1. ZrTiO4 in C2/m, (001) surface, 7.2 Å film: HSE calculated band gap 4.48 eV [expt.: bulk ZrTiO4 (alloy, Pbcn): band gap 3.65 eV (diffuse reflectance at room temperature)]
2. CaZn2Si2 in I4/mmm, (100) facet, 8.3-Å-thick slab: r²SCAN calculated band gap 0.00 eV
3. Nb3ReSe8 in Cm, 2D sheet, 2 monolayers: HSEsol calculated band gap 0.00 eV
4. AgBi2Se3Cl in P2_1/m, (010) facet, 4.1-Å-thick slab: HSE calculated band gap 2.16 eV
5. Cs5AuAs2 in R-3m, (11-20) facet, 6.1-Å-thick slab: HSE12 calculated band gap 0.43 eV
6. Ag3Cu7 in P4mm: GGA-PBEsol calculated band gap 0.00 eV
7. Ca3IrAl3Si2, (10-10)-oriented slab, approximately 12 Å thick, indexed in the ordered unit cell, with Mg on the outermost Ca sites: r²SCAN calculated band gap 0.00 eV
8. Ag4CdHgSi2Se2Te6 in Cm: revM11 calculated band gap 4.91 eV